Calculated properties

According to LDA, MgSnO2 [P3m1] (on the lattice of MgZnO2) has a calculated band gap of 0.00 eV. Measurements on unstrained SbSI (paraelectric, Pnma) find an optical gap of 1.95 eV (300 K, optical absorption edge). According to HSE06@PBE, antimony sulphoiodide [Pnma, orthorhombic] (+4.5% shear strain between [010] and [100]) has a calculated band gap of 2.11 eV. At the HSE06 level, Cd5Hg2SeTe6 [Imm2, orthorhombic] shows a calculated band gap of 0.94 eV. According to HSE06+D3(BJ), AlAsGaSb [Pmm2, orthorhombic] (remark: doubtful: the step to a band edge, which was taken from another method's bands, may not hold here) has a calculated band gap of 0.83 eV. At the GW (G₀W₀@PBE) level, HfO8Si3 [P2/m, monoclinic] shows a calculated band gap of 3.88 eV. Measurements on unstrained SiO2 (hexagonal, P3121) find a band gap of 8.9 eV (direct). According to GLLB-SC, beta-quartz silicon(IV) oxide (-3.6% biaxial strain in the (11-20) plane) has a calculated band gap of 9.74 eV. At the HSE06@PBE level, Ge5N8Si [Pm, monoclinic] shows a calculated band gap of 4.01 eV. According to PBEsol, AsIZn2 [P-6m2, hexagonal] (at 1 GPa) has a calculated band gap of 0.00 eV. At the PBEsol level, HfTiW2Mo2 [Imm2] (-1% biaxial strain in the (001) plane) shows a calculated band gap of 0.00 eV. As measured, CuSbSe2 (Pnma) has an optical gap of 1.04 eV (taken as an indirect gap, at an unstated temperature, by diffuse reflectance, on a powder). According to PBEsol0, příbramite (copper antimony diselenide) (+2.4% biaxial strain in the (010) plane) has a calculated band gap of 1.75 eV. According to HSEsol, LiO5V2 [Pnma, orthorhombic] has a calculated band gap of 2.51 eV. At the r²SCAN level, In2GaAlO6 [Cm] shows a calculated band gap of 2.04 eV.